Rb3CuO2 (R-3c) | HSEsol | calculated band gap: 2.91 eV
LaY (P-6m2), +1.2% biaxial strain in the (0001) plane | SCAN | calculated band gap: 0.00 eV; vs expt.: unstrained LaY (phase not stated): band gap = 0 eV (a metal, no gap)
Li2NbBiO6 (R3) | PBE0@PBE | calculated band gap: 3.64 eV
β-InSe (P63/mmc) | PBEsol+D3 | calculated band gap: 0.39 eV; vs expt.: band gap = 1.28 eV
BeZnS2 (P3m1) | GW (G0W0@PBE) | calculated band gap: 4.40 eV
TlYS2 (R-3m) | HSE | calculated band gap: 2.13 eV
ordered CdS0.5Se0.5 (Pm) | GGA-PBEsol | calculated band gap: 0.58 eV
Al2S3 (Cc) | GW (G0W0@PBE) | calculated band gap: 4.37 eV; vs expt.: Al2S3 (wurtzite): band gap = 4.1 eV (298 K)